[HSE] trigonal CaMg2P2 [P-3m1]: calculated minimum direct energy gap = 3.19 eV
[HSE] hexagonal CsAl3(Se2O5)3(SeO3)2 [P-62c]: calculated minimum direct energy gap = 5.04 eV
[HSE] β-BiAsO4: calculated minimum direct energy gap = 4.55 eV
[HSE] Tl2NiMn2O6 [R-3]: calculated minimum direct energy gap = 3.39 eV, volumetric mass density = 5.64 g cm⁻³, energy above the convex hull of competing phases = -36 meV atom⁻¹
[HSE] NaSrP3O9 [P-1]: calculated minimum direct energy gap = 7.60 eV
[HSE] PbCl2-type BaBrCl [Pnma]: calculated minimum direct energy gap = 6.03 eV, calculated electronic band gap E_g with SOC included = 5.88 eV
[HSE] rhombohedral CdGaPS [R3m]: calculated minimum direct energy gap = 2.13 eV, calculated electronic band gap E_g with SOC included = 2.10 eV
[HSE] cubic ordered Sr0.25Ca0.75O [Pm-3m]: calculated minimum direct energy gap = 5.02 eV
[HSE] tetragonal CaB2C2 [I4/mcm]: calculated minimum direct energy gap = 1.68 eV
[r2SCAN+U] monoclinic CaFeO(AsO4) [C2/c]: calculated minimum direct energy gap = 2.40 eV
[HSE] monoclinic Hg4SiS6 [Cc]: calculated minimum direct energy gap = 1.30 eV, calculated electronic band gap E_g with SOC included = 1.27 eV
[HSE] orthorhombic MgGeAsP [I2_12_12_1]: calculated minimum direct energy gap = 1.94 eV
[r2SCAN+rVV10] tetragonal Pb3Ti2O7 [I4/mmm]: calculated minimum direct energy gap = 2.17 eV
[HSE] cubic Mg6MnO8 [Fm-3m]: calculated minimum direct energy gap = 4.78 eV, volumetric mass density = 3.74 g cm⁻³, energy above the convex hull of competing phases = -13 meV atom⁻¹
[r2SCAN+D4] trigonal Ge2Sb2Te5: calculated minimum direct energy gap = 0.37 eV [expt.: optical gap = 0.5 eV (hexagonal)]
[HSE] rhombohedral ordered BeTe0.5Se0.5 [R3m]: calculated minimum direct energy gap = 3.21 eV
[HSE] 1T-HfS2 [P-3m1]: calculated minimum direct energy gap = 2.74 eV, calculated electronic band gap E_g with SOC included = 1.74 eV [expt.: band gap = 1.96 eV (indirect)]
[HSE] 2H-CuScO2 [P6_3/mmc]: calculated minimum direct energy gap = 3.75 eV [expt.: CuScO2 (3-layer polytype, R-3m): optical gap = 3.88 eV (powder, UV-vis absorption spectra)]
[HSE] triclinic NaC3H10P2O7N·H2O [P-1]: calculated minimum direct energy gap = 6.76 eV
[HSE] full-Heusler Sr2AuBi: calculated minimum direct energy gap = 0.65 eV, calculated electronic band gap E_g with SOC included = 0.39 eV
[HSE] Ruddlesden-Popper Sr3Fe2O6 [I4/mmm]: calculated minimum direct energy gap = 3.56 eV
[HSE] rocksalt NaF [Fm-3m]: calculated minimum direct energy gap = 8.73 eV [expt.: band gap = 11.6 eV (NaCl structure)]
[HSEsol] zincblende CdTe [F-43m]: calculated minimum direct energy gap = 1.51 eV, calculated electronic band gap E_g with SOC included = 1.20 eV, volumetric mass density = 5.87 g cm⁻³, energy above the convex hull of competing phases = -317 meV atom⁻¹ [expt.: band gap = 1.5 eV (sphalerite, at Γ), band gap = 1.45 eV (298 K), density = 5.8 g/cm³ (zincblende, 300 K)]
[HSE] orthorhombic Ag3SbTe3 [Pnma]: calculated minimum direct energy gap = 1.36 eV